Simulation summary

crystal; symmetry; case; expt.; method; remark; result
Mo2Al3; I4/mmm, No. 139; -; -; rSCAN; -; density of states within about 0.2 eV of the Fermi energy 0.469 states/eV per atom
silicon phosphide; P63mc, No. 186; -; SiP (Cmc21): band gap = 1.71 eV; LDA; -; theoretical energy gap 0.00 eV
SnPb5Se5Te; P3m1, No. 156; -; -; optB88-vdW; -; theoretical smallest valence-to-conduction band gap at the same k-point 0.343 eV
WPd3; Pm-3n, No. 223; constrained to the WNi3 lattice; -; r²SCAN; -; K0 714 GPa
AlBSb2; R3m, No. 160; ε_biax = +2.25% in the (10-10) plane; -; r²SCAN; doubtful: two programs disagree under PBEsol; E_strain 11.50 meV atom⁻¹
Sc3Ni2Cd; P4/mmm, No. 123; -; -; GGA-PBEsol; -; "density of states within about 0.2 eV of the Fermi energy 0.749 states/eV per atom; G_Hill 35.95 GPa; Young's modulus (Voigt–Reuss–Hill average) 96.00 GPa; c13 82.13 GPa; c33 115.0 GPa; c44 54.06 GPa"
Heusler MnFe2Si; -; ε_biax = +2% in the (001) plane; -; CHGNet 0.3.0 (machine-learned potential); -; "E_strain 1.848 meV atom⁻¹; direction-averaged in-plane stress σip (positive for tension) 1.539 GPa"
BaAl2NbO6; I-42m; at 6 GPa; -; r²SCAN; -; average volume per atom 10.3 Å3/atom
Sc4Ag2LiAl; R-3m, No. 166; -; -; GGA-PBEsol; without LO-TO splitting; ω_max(Γ) 348 cm-1
YO2; I41/amd, No. 141; -; -; GGA-PBEsol; -; "density of states within about 0.2 eV of the Fermi energy 2.051 states/eV per atom; relative energy E_rel (reference: C2/m structure) 553.1 meV atom⁻¹"
Re2MoTe6; P-6m2, No. 187; -; -; PBEsol+DMFT; -; "maximum PM-phase persistent d-shell moment 0.154 μB; largest instantaneous d-shell magnetic moment 1.808 μB; quasiparticle mass renormalisation 1.031"
HfZrTi2Si8; Pm, No. 6; ε_biax = -1.6% in the (100) plane; -; GGA-PBEsol; -; average volume per atom 14.8 Å3/atom